First-principles data

* Sn2S3Se, sheet: PBE0@PBE theoretical electronic band gap 2.5 eV
* ScZn3C2 [#191]: r2SCAN+rVV10 (remark: doubtful) DOS within ~0.2 eV of E_F 0.394 states/eV per atom
* nickel phosphorus triselenide (NiPSe3) [#12]: rev-vdW-DF2 theoretical density 5.138 g/cm^3, mean NN distance 2.292 angstrom, lattice parameter along the a axis 6.137 angstrom, b 10.64 angstrom, cell parameter along the c axis 6.756 angstrom, lattice angle β of the conventional cell 107.0 °; vs experiment: a = 6.14 Å (on the paper's own axes)
* Hf2ZrS3Se3, 2D sheet, uniaxial Δa/a_0 = +2% at fixed transverse dimensions, with a the shortest lattice vector: DFT-PBEsol (remark: doubtful) electron band mass 0.40 mₑ